DFT results

We ran r2SCAN+rVV10 on ZnHfB₄C₁₆N₁₆ in P3̄m1, #164 (remark: the magnetic order is undecided) and found that its largest atomic moment is 0.30 μB, its magnetisation is 0.04 T and its size of the spin polarisation at Fermi level is 74 %.
When FeAl4 in Im-3m is calculated with DFT (r2SCAN), the shear modulus is 57 GPa and the Young's modulus is 141 GPa.
We ran DFT (r2SCAN) on B19 VPt in Pmma, #51 and found that its volume is 14.3 Å³ per atom. Experiment gives VPt (P4/mmm) a volume of 14.08 Å³/atom (diffraction).
When Ag₂SnTe₂S in Cc, #9 is calculated with DFT (r2SCAN), the bulk modulus is 41 GPa.
When the (110) face of silver aluminum telluride AgAlTe₂ in I4̄2d, #122 is calculated with r2SCAN+rVV10, the surface energy is 0.43 J/m².
When AuBe5-type ZrNi₅ is calculated with DFT (r2SCAN), the shear modulus is 98 GPa and the Young's modulus is 252 GPa. As measured, ZrNi5 (F-43m) has a Young's modulus of 250.2 GPa (polycrystal, film, nanoindentation).
We ran GW (G0W0@r2SCAN) on the sodium strontium oxide Na₂SrO₂ in P3̄m1, #164 (start: r²SCAN) and found that its computed band gap is 5.24 eV.
When the (001) face of niobium oxide Nb₂O₅ in C2/m, #12 is calculated with DFT (r2SCAN), the ionization potential is 8.52 eV. Experiment gives Nb2O5 (phase not stated) an ionisation energy of 7.79 eV.